Calculations on Pd5Al3 [Pbam, No. 55] (-3% biaxial strain parallel to (010)) with MEAM (force field) yield a strain energy per atom of 24.25 meV/atom and a ⟨σ∥⟩ (tension positive) of -9.713 GPa. With SevenNet-l3i5 (machine-learned potential), we obtain for ScIn3O6 [R3] a C44 of 60.61 GPa, a Hill-averaged Poisson ratio of 0.326, a longitudinal wave speed cL in a polycrystal of 6.171 km s⁻¹, a polycrystalline transverse sound velocity of 3.133 km s⁻¹ and a θD from elastic constants of 445.4 K. With r2SCAN, we obtain for gold a C44 of 26.18 GPa, a Hill-averaged Poisson ratio of 0.443, a longitudinal wave speed cL in a polycrystal of 3.104 km s⁻¹, a polycrystalline transverse sound velocity of 0.996 km s⁻¹ and a θD from elastic constants of 129.8 K. Experiment gives it a C44 of 42.3 GPa, a Poisson's ratio of 0.425 (fcc, 293 K), a longitudinal speed of sound of 3.251 km/s, a transverse speed of sound of 1200 m/s (293 K, hard drawn) and a Debye temperature of 162.3 K (compiled low-temperature limit). Calculations on In2GaSb3 [Imm2, No. 44] (+3.6% [100] uniaxial strain) with PBEsol yield an a of 4.684 Å, a b lattice parameter of 13.53 Å, a length of lattice vector c of 6.248 Å, a D_calc of 5.573 g/cm³, a mean nearest-neighbour distance of 2.720 Å and a minimum distance from Ga to its nearest neighbors of 2.649 Å. Calculations on In2BAl2N5 [R3m, No. 160] with rVV10 yield an orientationally averaged effective hole mass (harmonic average) of 0.471 m_e. With PBE+U, we obtain for CoSn2P2O10 [P2_1/c, No. 14] a volume of 13 Å3/atom. Calculations on C14 ScFe2 [P6_3/mmc, No. 194] (treated as non-magnetic) with PBEsol (remark: doubtful) yield a relative energy vs. the run started from ferromagnetic order of 88.61 meV per Fe atom. With PBE, we obtain for TiTaRuAl [F-43m, No. 216] (2 GPa) a DOS near EF (about ±0.2 eV) of 1.354 states/eV per atom and a mean magnitude of the group velocity on the Fermi surface of 2.414 10⁵ m/s. Calculations on Sn2ZnO3 [P4/nmm, No. 129] with rev-vdW-DF2 yield an a of 3.904 Å, a length of lattice vector c of 13.62 Å, a D_calc of 5.609 g/cm³ and a mean nearest-neighbour distance of 2.173 Å. With PBEsol, we obtain for a nanosheet of ordered W0.5Mo0.5Se2 (+3.6% in-plane uniaxial strain perpendicular to the shortest lattice vector, other dimensions fixed) a theoretical Eg (direct) of 1.401 eV. Calculations on InAlS3 [Cm, No. 8] with r2SCAN yield a volume of 21 Å3/atom. With LDA, we obtain for PbGe3 [R3m, No. 160] an incompressibility of 56 GPa. With MACE-MPA-0 (machine-learned potential), we obtain for CsKNiF6 [F-43m, No. 216] a volume of 19 Å3/atom. With GW (G0W0@PBE), we obtain for BiSbS2I2 [Pmn2_1, No. 31] a theoretical Eg (direct) of 2.279 eV. Calculations on Ga3P2As [C222_1, No. 20] with GFN1-xTB (tight binding) yield a volume of 23 Å3/atom. Calculations on HfWN2 [P-6m2, No. 187] with SevenNet-0 (machine-learned potential) yield a volume of 11 Å3/atom. With PW91, we obtain for MgZn3O4 [Pm] a theoretical band gap of 1.3 eV. As measured, MgZn3O4 (alloy, P63mc) has a band gap of 3.83 eV (film, optical absorption). Calculations on bismuth scandate [R3c, No. 161] with PBEsol yield a formation energy from the elements of -2.4 eV/atom. With PET-OMat-S (machine-learned potential), we obtain for niobium tetratelluride [P4/mcc, No. 124] an isotropic shear modulus μ (Hill approximation) of 12.61 GPa, a modulus of elasticity (Hill average) of 32.30 GPa, a C11 of 45.99 GPa, a C12 of 9.91 GPa, a C13 of 17.68 GPa and a C33 of 38.40 GPa. Calculations on NaLiSb2Se4 [Pmm2] (+2% uniaxial strain along [001]) with PBE yield a theoretical Eg (direct) of 0.387 eV. Calculations on D022 titanium trialuminide with r2SCAN yield a DOS near EF (about ±0.2 eV) of 0.402 states/eV per atom and a mean magnitude of the group velocity on the Fermi surface of 5.019 10⁵ m/s. Calculations on K3ZnH5 [I4/mcm, No. 140] (+1.5% biaxial strain parallel to (100)) with PBEsol yield a length of lattice vector c of 11.16 Å, a D_calc of 2.061 g/cm³, a mean nearest-neighbour distance of 2.124 Å, a minimum distance from Zn to its nearest neighbors of 1.647 Å, a maximum first-shell Zn–neighbour separation r_max of 1.647 Å and a strain perpendicular to the (100) plane of -1.055 %. Experiment gives unstrained K3ZnH5 (I4/mcm) a = 7.582, c = 11.167 Å (diffraction). With HSE06, we obtain for a nanosheet of SbVC2 (biaxial strain ε∥ = +2.4%) (remark: doubtful) an electron affinity of 5.3 eV. With LDA, we obtain for lithium hexachloroniobate [R-3, No. 148] (-2.4% [0001] uniaxial strain) an orientationally averaged effective hole mass (harmonic average) of 0.854 m_e. Calculations on defect stannite zinc indium selenide with PBE yield a formation energy from the elements of -0.6 eV/atom. Calculations on In2AlN3 [P3m1, No. 156] with AM05 yield an orientationally averaged effective hole mass (harmonic average) of 0.220 m_e. With PBEsol, we obtain for ordered Mg0.5Zn0.5O [Ima2, No. 46] (+0.75% [010] uniaxial strain) a maximum first-shell O–neighbour separation r_max of 1.991 Å and an average transverse strain of -0.265 %. Calculations on KHfPBr2 [P-6m2] with PBE yield an orientationally averaged effective hole mass (harmonic average) of 1.206 m_e. With HSE06@PBE, we obtain for ordered Cs0.5Rb1.5Se3 [Cm, No. 8] (-4.5% biaxial strain parallel to (001)) a theoretical Eg (direct) of 1.354 eV. Calculations on B20 RuGe [P2_13, No. 198] with GLLB-SC yield a theoretical Eg (direct) of 0.284 eV. When RuGe (P213) is measured, the band gap is 0.15 eV (B20 cubic, ceramic, electrical resistivity). Calculations on Ti3InN [Pm-3m] (+2.25% uniaxial strain along [110], other dimensions held) with vdW-DF-cx yield a strain energy per atom of 4.038 meV/atom and an axial stress under uniaxial loading (tensile positive) of 4.080 GPa. Calculations on SrBaHf2O6 [P4/mmm, No. 123] with PBEsol+U (remark: doubtful) yield an orientationally averaged effective hole mass (harmonic average) of 1.231 m_e.